| Compound | Space group | Case | Method | Remark | Theoretical energy band gap [eV] | measured |
|---|---|---|---|---|---|---|
| rhombohedral Cs4HfTiCl12 | R-3m | - | revPBE | - | 2.4 | - |
| trigonal In4Se3S | P3m1 | - | HSE06@PBE | - | 1.2 | - |
| orthorhombic HfSnO4 | Cmmm | under biaxial strain of +1.6% in the (010) plane, other dimensions fixed | HSE06@PBE | - | 3.8 | - |
| wurtzite AlAs | - | -1.5% isotropic strain within the (0001) plane | GW (G0W0@LDA) | - | 2.1 | unstrained AlAs (phase not stated): band gap 2.23 eV (4 K, indirect) |
| vacancy-ordered double perovskite Rb2TeCl6 | - | -3.6% isotropic strain within the (001) plane | GW (G0W0@PBE) | - | 4.1 | unstrained Rb2TeCl6 (Fm-3m): optical gap 2.38 eV (300 K, diffuse reflectance) |
| orthorhombic GeZrO3 | Amm2 | - | HSEsol | - | 3.5 | - |
| hexagonal Zr2VN3 | P-6m2 | - | GGA-PBEsol | - | 0.0 | - |
| NaLiB2F8 | Amm2 | - | HSE06@PBE | - | 10.5 | - |
| tetragonal CsRbClI | P4mm | under biaxial strain of -3.6% in the (001) plane, other dimensions fixed | GW (G0W0@LDA) | - | 6.4 | - |
| ZrPtS4 | - | two-dimensional (2D) nanosheet, uniaxially strained in-plane by +1%, normal to a shortest lattice vector | HSE06@PBE | - | 1.5 | - |
| Sc4Al3N7 | R-3m | +2% biaxial strain in the (0001) plane | GGA-PBEsol | - | 0.3 | - |
| rhombohedral LaAgO3 | R-3c | initially R3c | revPBE | - | 0.0 | - |
| delafossite CuInO2 | R-3m | +0.5% biaxial strain in the (10-10) plane | GGA-PBEsol | - | 0.3 | - |
| orthorhombic VO2 | Pmc2_1 | at a pressure of 3 GPa | GGA-PBE | not the ground state; doubtful: the cells may differ in a second way, such as a distortion that only some of them made, so their differences needn't come from the stated change | 0.0 | VO2 (phase not stated) at ambient pressure: optical gap 0.6 eV (threshold of d-d transitions, semiconducting phase, optical absorption) |
| wurtzite AlSb | P6_3mc | -2.4% isotropic strain within the (0001) plane | HSE06@PBE | - | 1.5 | unstrained AlSb (F-43m): band gap 1.6 eV (300 K) |
| B12PbGe | P4/mmm | - | GGA-PBE | - | 0.5 | - |
| orthorhombic TiMn2NbO8 | Cmmm | - | HSEsol | not the ground state | 0.0 | - |
| monoclinic ZnSiS3 | Cc | uniaxial strain ∥ [001]: +3% | PBE0@PBE | - | 4.3 | - |
| rhombohedral MgGeN2 | R-3m | uniaxial strain ∥ [0001]: -1.6% | PBE+D2 | - | 2.3 | MgGeN2 (Pna21): band gap 4.28 eV (film, optical transmittance) |
| monoclinic Ga6AlInP8 | Pm | uniaxial strain ∥ [010]: -1.6% | HSE06@PBE | - | 2.0 | - |
| gamma-CuBr | F-43m | - | GW (G0W0@PBE) | - | 1.3 | band gap 2.94 eV (298 K) |
| orthorhombic Mo7CrN8 | Pmm2 | - | r2SCAN meta-GGA | - | 0.0 | - |
| rhombohedral BaCaTi2O6 | R3m | in the BaSrTi2O6 lattice | r2SCAN meta-GGA | - | 2.8 | - |
| In2GeSiO7 | Cm | -3% uniaxial strain along [100] | HSE06@PBE | - | 4.3 | - |